First-principles data

Calculations on C10H6N6O3 (space group P-1) with r2SCAN+rVV10 yield a bulk modulus of 14 GPa.

With r2SCAN, we obtain for Zn4Au2Mg3 (space group C2/m) an Au 5d partial density of states at the Fermi level per eV per Au atom of 0.050 and a Zn 3d partial density of states at the Fermi level per eV per Zn atom of 0.005.

With HSE06, we obtain for indium monosulfide (space group Pnnm) a calculated E_g of 2.20 eV. When it is measured, the band gap is 1.9 eV (orthorhombic).

With r2SCAN, we obtain for MgYLa2C (space group P4/mmm) a σ_abs/V for a small spherical nanoparticle in water at λ = 400–700 nm of 25 μm²/μm³ and a σ_abs/V for a small spherical nanoparticle in water at λ = 700–1350 nm of 8.4 μm²/μm³.

Calculations on Fe5CuO8 (space group F-43m) with r2SCAN+U shifted to the HSE06 gap yield an α_dir(589 nm) of 17 per μm and a theoretical maximum power conversion efficiency of a 0.5 μm thick solar cell from direct absorption of 22.7 %.

With r2SCAN, we obtain for magnesium sulfate (space group Pnma) a bulk modulus of 38 GPa. Measurements on MgSO4 (Cmcm) find a bulk modulus of 64.11 GPa (neutron powder diffraction to 6.4 GPa at room temperature).

Calculations on BeSr2Si2O7 (space group P-421m) with r2SCAN yield a Pugh's ductility index (B/G) of 1.79, a longitudinal sound velocity v_L of 7.10 km/s, a transverse elastic wave velocity v_t of 4.02 km/s, an average elastic wave velocity v_m of 4.47 km/s, a Debye temp. of 574 K and a κ_L,min of 1.6 W/(m K).

With r2SCAN, we obtain for AuNb2 (space group Fmmm) a maximum ρλ over the transport axes of 18.1 ×10⁻¹⁶ Ω m².

With r2SCAN, we obtain for ZnSnB2O6 (space group R-3) a Pugh's ductility index (B/G) of 2.19, a longitudinal sound velocity v_L of 7.24 km/s, a transverse elastic wave velocity v_t of 3.86 km/s, an average elastic wave velocity v_m of 4.31 km/s, a Debye temp. of 603 K and a κ_L,min of 1.8 W/(m K).

With r2SCAN, we obtain for Ga3Zn5La2 (space group Ibam) a La 5d partial density of states at the Fermi level per eV per La atom of 0.60, a La 4f partial density of states at the Fermi level per eV per La atom of 0.072, a Zn 3d partial density of states at the Fermi level per eV per Zn atom of 0.009, a Ga 4s partial density of states at the Fermi level per eV per Ga atom of 0.021 and a Ga 4p partial density of states at the Fermi level per eV per Ga atom of 0.26.

With r2SCAN+rVV10, we obtain for RhICl2 (space group C2/m) a first-neighbor distance r(Rh–Cl) of 2.35 Å and a first-neighbor distance r(Rh–I) of 2.62 Å.

With r2SCAN+rVV10, we obtain for rhodium tetrafluoride (space group P21/c) a max. atomic-sphere spin moment m_s of 0.48 Bohr magnetons and an energy difference E_non-AM − E_AM between the most stable non-altermagnetic and altermagnetic orders of -4.2 meV per magnetic atom.

With r2SCAN, we obtain for Ag5Y4Ca (space group P4/mmm) a bulk modulus of 63 GPa.

With r2SCAN, we obtain for pyrochlore Rh2Y2O7 a first-neighbor distance r(Rh–O) of 1.99 Å and a first-neighbor distance r(Y–O) of 2.19 Å.

Calculations on Rb3VO8C (space group Cm) with r2SCAN yield a mean Bader basin volume V_Bader of Rb of 25.9 Å3, a mean Bader basin volume V_Bader of V of 6.5 Å3, a mean Bader basin volume V_Bader of C of 3.6 Å3 and a mean Bader basin volume V_Bader of O of 15.6 Å3.

Calculations on Bi2Pt2Ba (space group I4/mmm) with r2SCAN+rVV10 yield a minimum Pt–Pt interatomic distance of 2.69 Å, a first-neighbor distance r(Pt–Bi) of 2.80 Å and a first-neighbor distance r(Ba–Bi) of 3.63 Å.

With r2SCAN, we obtain for titanite-type TaAlCaO5 a first-neighbor distance r(Al–O) of 1.75 Å, a first-neighbor distance r(Ta–O) of 1.96 Å and a first-neighbor distance r(Ca–O) of 2.31 Å.

With r2SCAN+rVV10, we obtain for Cu2InSnSe4 (space group I-42m) a plasma frequency of 2.00 eV, a square root of the mean-square Fermi velocity of 3.13 ×10⁵ m/s, a ρ_0 × λ of 40.7 ×10⁻¹⁶ Ω m², a min. plasma freq. of 1.26 eV, a max. plasma freq. of 2.28 eV and a resistivity × MFP along the best axis of 32.7 ×10⁻¹⁶ Ω m².

Calculations on U3MnRb2O11 (space group R-3c) with HSE06 yield a calculated direct band gap of 3.09 eV and a calculated SOC-corrected band gap of 2.70 eV.

Calculations on Pb2C2O4Cl2 (space group C2/m) with r2SCAN yield an energy separation ΔE to the next valence band of 0.10 eV.

Calculations on BaCaZnP2 (space group Cmc21) with r2SCAN+rVV10 yield an electron effective mass m* of 0.35 m0.

Calculations on C8H6O5Zn (space group C2/c) with r2SCAN with spin–orbit coupling yield a spin splitting ΔE_VB of 0.00 meV, a linear-in-k valence-band spin-splitting parameter of 0.00 eV Å, a SOC-induced conduction-band spin splitting of 0.00 meV and a spin-splitting strength α in the conduction band of 0.00 eV Å.

With r2SCAN, we obtain for GaCu2TeSe2 (space group Cc) an E_f of -0.39 eV/atom.

Calculations on ClO2RhF5 (space group P21/c) with r2SCAN+rVV10 yield a net magnetization of 0.11 Bohr magnetons per atom.

With r2SCAN+U, we obtain for La2ZnMnO6 (space group R-3) an absolute value of the nuclear quadrupole coupling constant of zinc of 2.61 MHz, a highest-frequency Zn NQR line of 0.784 MHz, a principal component of the electric field gradient at the manganese site of 0.39 ×10²¹ V/m², an EFG asymmetry parameter η at the Mn site of 0.00, an absolute value of the nuclear quadrupole coupling constant of manganese of 3.08 MHz and a highest-frequency Mn NQR line of 0.924 MHz.

Calculations on AgNiCl2F3 (space group C2/c) with r2SCAN+U yield an average Bader charge of Ag of 1.20 e, an average Bader charge of Ni of 1.48 e, an average Bader charge of Cl of -0.36 e and an average Bader charge of F of -0.65 e.

With r2SCAN, we obtain for HfCo2Au (space group P4/mmm) a reflectance at a wavelength of 450 nm of 58 %, a reflectance at a wavelength of 550 nm of 60 %, a reflectance at a wavelength of 633 nm of 59 % and a reflectance at a wavelength of 650 nm of 59 %.

With r2SCAN+U, we obtain for TiOF (space group P41212) a magnetisation μ_0M of 0.33 T.

Calculations on TiGe (space group Pnma) with HSE06 yield a calculated E_g of 0.00 eV.

Calculations on Ag2SnBi (space group P4/mmm) with r2SCAN yield a σ_abs/V for a small spherical nanoparticle in water at λ = 400–700 nm of 14 μm²/μm³ and a σ_abs/V for a small spherical nanoparticle in water at λ = 700–1350 nm of 2.8 μm²/μm³.

Calculations on C8H15AlN4O8P2 (space group P-1) with r2SCAN with spin–orbit coupling yield an E_g (r2SCAN+SOC) of 4.87 eV.

Calculations on SnY4Sb2Se (space group P2/m) with r2SCAN+rVV10 yield a mean Bader basin volume V_Bader of Y of 16.9 Å3, a mean Bader basin volume V_Bader of Sn of 41.3 Å3, a mean Bader basin volume V_Bader of Sb of 41.4 Å3 and a mean Bader basin volume V_Bader of Se of 34.8 Å3.